According to GGA-PBEsol, V<sub>5</sub>Fe [P4/mmm, #123] has a single-crystal elastic constant C33 of 337.7 GPa, a single-crystal elastic constant C44 of 56.74 GPa, a ν (Hill average) of 0.363, a longitudinal acoustic velocity (polycrystalline average) of 6.619 km/s, a polycrystalline shear wave velocity of 3.072 km/s and a Debye characteristic temperature from elastic data of 446.0 K. At the r²SCAN level, AgCuAl [I4mm, #107] (remark: doubtful: it relaxed to a cell whose proportions differ from the given one's by over 8%) shows a minimum optical phonon frequency ω<sub>min</sub> at the Γ point (imaginary modes negative) of 138.6 cm⁻¹. According to GW (G₀W₀@r2SCAN), SrGeSO6 [P312] has a computed minimum vertical band gap of 6.638 eV. According to GGA-PBEsol, Bi<sub>4</sub>Se<sub>3</sub>O<sub>4</sub> [Amm2, #38] (-2.4% biaxial strain parallel to (010)) has a V/N of 18.9 Å³/atom. According to HSE, InAl<sub>3</sub>N<sub>3</sub>P [Pm, #6] (-2.25% (001) biaxial strain, out-of-plane dimension fixed) has a computed band gap of 0.77 eV. According to PET-OMat-S (machine-learned potential), RbScTe<sub>2</sub> [R-3m, #166] (remark: without LO-TO splitting) has a highest optical phonon frequency at Γ of 224 cm⁻¹. At the GGA-PBEsol level, Ru<sub>4</sub>Al<sub>3</sub>Sn [Im-3m, #229] shows an incompressibility of 219 GPa. At the HSE level, CuTlTe<sub>2</sub> [I-42d, #122] shows a V/N of 31.5 Å³/atom. At the r²SCAN level, LaMn<sub>2</sub>AlGaC [P4mm, #99] (remark: doubtful) shows a minimum optical phonon frequency ω<sub>min</sub> at the Γ point (imaginary modes negative) of 142.5 cm⁻¹. Experimentally, NbTe2 (P-3m1) has a = 3.66 Å (nanostructure). Experimentally, NbTe2 (monoclinic, distorted octahedral, C2/m) has a density of 7.37 g/cm³. According to r2SCAN+D3(BJ), 1T-NbTe<sub>2</sub> has a lattice parameter a of 3.687 angstrom, a c of 6.844 angstrom, a mass density of 7.173 g/cc, a mean NN distance of 2.796 angstrom and a mean interatomic distance between niobium and its 6 nearest neighbouring atoms of 2.796 angstrom. At the HSE level, CoC<sub>2</sub>N<sub>2</sub>S<sub>2</sub> [C2/m, #12] shows a net magnetization of 0.43 μB per atom. At the GGA-PBEsol level, Au2ZnSiS2Se2 [C2] shows a formation energy from the elements of -0.28 eV/atom. At the PET-OMat-S (machine-learned potential) level, Sc<sub>2</sub>PdAu [Fm-3m, #225] shows a formation energy from the elements of -0.85 eV/atom. At the BEEF-vdW level, ordered YTe<sub>0.5</sub>S<sub>0.5</sub> [P6<sub>3</sub>/mmc, #194] shows a density of states within about 0.2 eV of the Fermi energy of 0.296 states/eV per atom. At the GGA-PBEsol level, MgLu<sub>3</sub>O [Pm-3m, #221] (+2% biaxial strain parallel to (111)) (remark: without LO-TO splitting) shows a highest optical phonon frequency at Γ of 352 cm⁻¹. According to r2SCAN+SOC, V<sub>5</sub>Si [Cmmm, #65] has a V/N of 13.0 Å³/atom. According to MACE-MPA-0 (machine-learned potential), BaAu2SnS2Se2 [C2] (remark: without LO-TO splitting) has a highest optical phonon frequency at Γ of 309 cm⁻¹. According to r²SCAN, ordered Ta<sub>0.5</sub>Nb<sub>2.5</sub>Fe [I4/mmm, #139] (remark: without LO-TO splitting) has a highest optical phonon frequency at Γ of 240 cm⁻¹. According to HSE, Ti<sub>2</sub>AlN MAX phase (+1% axial strain in the [1-100] direction) has a minimum optical phonon frequency ω<sub>min</sub> at the Γ point (imaginary modes negative) of 110.3 cm⁻¹. At the HSE level, Cu<sub>2</sub>CdSiS<sub>2</sub>Te<sub>2</sub> [C2, #5] (-2% axial strain in the [001] direction) (remark: without LO-TO splitting) shows a highest optical phonon frequency at Γ of 488 cm⁻¹. At the r2SCAN+rVV10 level, Sc2RuCo [P4/mmm] shows a density of states within about 0.2 eV of the Fermi energy of 0.433 states/eV per atom and a mean magnitude of the group velocity on the Fermi surface of 5.727 10⁵ m/s. According to r²SCAN, HfTiCu [I4mm, #107] (+3% axial strain in the [100] direction) has a c of 10.65 angstrom, a mass density of 9.429 g/cc, a mean NN distance of 2.731 angstrom, a shortest Ti nearest-neighbour distance of 2.663 angstrom, a d<sub>max</sub> from Ti to its first coordination shell of 3.365 angstrom and an average strain perpendicular to the loading direction of -0.970 %. According to HSE, BaSrCaWO<sub>6</sub> [F-43m, #216] (at the lattice parameters of BaSrCaSeO<sub>6</sub>) has a computed band gap of 4.44 eV. In experiments on unstrained AgAlS2 (chalcopyrite, I-42d), the band gap is 3.13 eV. At the HSE level, AgAlS<sub>2</sub> [R-3m, #166] (+2% (0001) biaxial strain, out-of-plane dimension fixed) shows a computed band gap of 2.75 eV.